DFT results

Compound	Space group	Method	Cell volume per atom [Å3/atom]	observed
NbMo2Se4Te2	Cm	rVV10	23.6	-
Ga$_{4}$HgSb$_{4}$Te	Cm, #8	DFT (PBEsol)	29.7	-
Mg$_{8}$Si$_{3}$GeO$_{16}$	Pm, #6	rigid-ion Morse (force field)	10.7	-
La2FeRhSi4	Pm	r2SCAN meta-GGA	18.5	-
ScY$_{3}$Si$_{6}$Ge$_{6}$	Cm, #8	PET-OMat-S (machine-learned potential)	19.5	-
Y2PoTe	P4/mmm	r2SCAN+SOC	30.5	-
hafnium tantalum silicide Hf$_{2}$Ta$_{3}$Si$_{4}$	P2$_{1}$/c, #14	PET-MAD-S 1.6 (machine-learned potential)	16.2	-
yttrium lutetium tantalum oxide YLuTa$_{2}$O$_{8}$	I$\bar{4}$, #82	MACE-MPA-0 (machine-learned potential)	12.5	-
YCoSn intermetallic	Pnma, #62	MACE-MPA-0 (machine-learned potential)	20.4	-
HfSiO4	I41/amd	revTPSS	10.8	volume = 10.73 Å³/atom (diffraction)
titanium telluride Ti$_{5}$Te	Cmmm, #65	r2SCAN meta-GGA	17.7	-
Zr$_{6}$B$_{3}$N$_{2}$	C2/m, #12	DFT (PBEsol)	14.4	-
hafnium titanium nitride HfTi$_{4}$N$_{4}$	I4/m, #87	r2SCAN meta-GGA	11.0	-
titanium chromium manganese oxide TiCr$_{2}$MnO$_{8}$	Cm, #8	r2SCAN+rVV10	11.0	-
Ru$_{3}$RhAl$_{8}$ intermetallic	C2/m, #12	r2SCAN meta-GGA	13.8	-
molybdenum cobalt nickel silicide MoCoNiSi$_{3}$	Pm, #6	DFT (PBEsol)	13.4	-
yttrium palladium selenide Y$_{2}$PdSe	R$\bar{3}$m, #166	DFT (PBEsol)	23.5	-
HfV intermetallic	Pm$\bar{3}$m, #221	PET-OMat-S (machine-learned potential)	18.4	-
ZrV5Ir2	P-4m2	r2SCAN meta-GGA	14.5	-
magnesium vanadium iodide Mg$_{2}$VI$_{6}$	P$\bar{3}$1m, #162	PET-OMat-S+D3(BJ) (machine-learned potential)	32.4	-
B-Ta$_{2}$O$_{5}$	-	HSE06 hybrid DFT	12.0	Ta2O5 (Pmmm): volume = 12.73 Å³/atom (diffraction)
calcium iron carbide CaFe$_{2}$C$_{2}$	Fddd, #70	PET-OMat-S (machine-learned potential)	11.2	-
MnHgSe2	R-3m	r2SCAN meta-GGA	24.3	-
Mg$_{5}$STe$_{4}$	I$\bar{4}$m2, #119	r2SCAN meta-GGA	31.1	-